At the PET-OMat-S (machine-learned potential) level, tetragonal Si13C (I-4m2, tetragonal) (remark: without LO-TO splitting) shows a top zone-centre optical mode of 569 cm^-1.
According to DFT-HSE06, hexagonal zinc telluride (ZnTe) (P6_422, hexagonal) (-2.4% isotropic strain within the (11-20) plane) (remark: without LO-TO splitting) has a top zone-centre optical mode of 207 cm^-1. Measurements on unstrained ZnTe (zinc blende, F-43m) find a highest zone-centre phonon of 177 cm⁻¹ (single crystal, 300 K, off-resonance Raman).
At the HSEsol level, PtNiGeSi (Pmm2) (at 2.5 GPa) (remark: without LO-TO splitting) shows a top zone-centre optical mode of 421 cm^-1.
According to MACE-MPA-0 (machine-learned potential), cubic In3MgO (Pm-3m, cubic) (remark: without LO-TO splitting) has a top zone-centre optical mode of 219 cm^-1.